DFT results

MnBi2Se2Te2 (R3m), -2% biaxial strain parallel to (0001) by rev-vdW-DF2 => unit cell dimension a 4.111 Å, length of lattice vector c 40.41 Å, D_calc 7.462 g/cc, mean NN distance 2.867 Å, d_min(Te–first shell) 2.892 Å, d_max from Te to its first coordination shell 3.238 Å
In2NS (R-3m) by PET-OMat-S (machine-learned potential) => shear modulus (VRH average) 42.22 GPa, VRH-averaged elastic modulus E 109.3 GPa, elastic constant C11 144.2 GPa, elastic constant C12 63.06 GPa, elastic constant C13 56.49 GPa, elastic constant C33 159.4 GPa
intermetallic MnCo2 (P-3m1), uniaxial strain ε = +2% along [1-100] by PET-OMat-S (machine-learned potential) => strain energy per atom 2.977 meV atom⁻¹, uniaxial stress (+ tensile, − compressive) 0.272 GPa
LaCrGe3 (P63/mmc), +1.5% uniaxial strain along [11-20] by r²SCAN => net magnetization 0.4 μB/atom [lab value: unstrained LaCrGe3 (hexagonal, P63/mmc): saturation moment per atom 0.25 μB]